Simulation summary

| Crystal | Space group | System | Method | Remark | Result | expt. |
|---|---|---|---|---|---|---|
| cubic Li3NbTe4 (lithium niobium telluride) | P-43m, #215 | - | r2SCAN+SOC | - | V/N 36.5 Å³ per atom | - |
| 8H-SiC | - | ε_[1-100] = -3%, uniaxial | r2SCAN+D3(BJ)-ATM | - | ε(0) 9.8 | unstrained SiC (phase not stated): static permittivity 10 (at high frequency) |
| orthorhombic SrZrSi2O7 | Cmcm, #63 | - | DFT-PBEsol | doubtful | CBM effective mass 1.29 mₑ | - |
| cubic TiCu3S4 (titanium copper sulfide) | P-43m, #215 | - | DFT-r2SCAN | - | V/N 20.2 Å³ per atom | - |
| monoclinic IrSiS | P21/c, #14 | - | GAM | - | V/N 16.3 Å³ per atom | - |
| rhombohedral Cd3Hg2Zn2Se7 (cadmium mercury zinc selenide) | R3m, #160 | - | DFT-r2SCAN | - | V/N 27.2 Å³ per atom | - |
| rhombohedral Y2GaC (yttrium gallium carbide) | R-3m, #166 | - | rMS-RPBEl | - | DOS near E_F (about ±0.2 eV) 0.794 states/eV per atom; Fermi-surface average of v_F 3.209 10⁵ m/s | - |
| orthorhombic FeBiO4 (iron bismuth oxide) | Cmmm, #65 | - | r2SCAN+rVV10 | - | V/N 12.0 Å³ per atom | - |
| tetragonal Li6SbAs | P4/mmm, #123 | periodic 1/1 multilayer | WC | - | reciprocal of the direction-averaged inverse hole effective mass 0.308 mₑ | - |
| tetragonal Ag2CdGeS4 | I-4, #82 | +0.75% biaxial strain parallel to (001) | DFT-PBEsol | - | lowest zone-centre optic mode frequency (negative when imaginary) 27.93 1/cm | - |
| rhombohedral MgHf2C (magnesium hafnium carbide) | R-3m, #166 | - | DFT-HSE06 | - | calculated energy gap 0.00 eV | - |
| monoclinic Mo2H (molybdenum hydride) | C2/m, #12 | in the unit cell of V2H | DFT-r2SCAN | - | DOS near E_F (about ±0.2 eV) 0.662 states/eV per atom; Fermi-surface average of v_F 5.474 10⁵ m/s; intraband plasma frequency ω_p (isotropic average) 8.258 eV; mean ρ_0 × λ over crystal directions 4.753 10⁻¹⁶ Ω m² | - |
| wurtzite-derived ZnSiN2 | - | +0.5% biaxial strain parallel to (001) | r2SCAN+D3(BJ) | - | calculated energy gap 3.87 eV | - |
| tetragonal Rb5NaSOTe | P4mm, #99 | - | LAK | - | enthalpy of formation -1.15 eV/atom | - |
| cooperite (PtS) | - | ε_[100] = -1%, uniaxial | DFT-PBEsol | - | V/N 18.2 Å³ per atom | unstrained PtS (P42/mmc): volume 18.36 Å³/atom (diffraction) |
| BaLaTe2 | R-3m | - | DFT-HSE06 | - | calculated energy gap 0.00 eV | - |
| tetragonal KMgBN2 | I-4m2, #119 | - | DFT-PBEsol | - | CBM effective mass 0.46 mₑ | - |
| stannite Cu2HgGeS4 | - | - | DFT-PBEsol | doubtful | lattice thermal conductivity in the c direction at 300 K 1.796 W/mK | - |
| MoPdNi2Ge2 | P4mm | - | DFT (LDA) | doubtful: it includes the strain energy of another functional's geometry | enthalpy of formation -0.29 eV/atom | - |
| orthorhombic Ti3S (titanium sulfide) | Cmcm, #63 | - | DFT (LDA) | - | V/N 14.2 Å³ per atom | - |
| tetragonal ZrWCoSi2 (zirconium tungsten cobalt silicide) | I-4m2, #119 | -3% biaxial strain parallel to (110) | PBEsol+DMFT | - | highest long-lived on-site d-electron moment in the paramagnetic (PM) phase 0.494 μ_B; max. d-shell μ_inst 1.480 μ_B; quasi-particle mass in units of the bare band mass 1.412 | - |
| rhombohedral SrMgC2O6 | R-3, #148 | +2% biaxial strain parallel to (0001) | DFT-PBEsol | - | calculated direct gap E_g,dir 5.178 eV | - |
| trigonal InAlMo2O8 (indium aluminum molybdenum oxide) | P-3m1, #164 | - | DFT (LDA) | - | average high-frequency dielectric constant 3.643; static refractive index n(0) averaged over directions 1.909; optical birefringence (extraordinary minus ordinary) -0.088 | - |
| In2SeI4 | I4/mmm | - | DFT-PBEsol | - | V/N 38.0 Å³ per atom | - |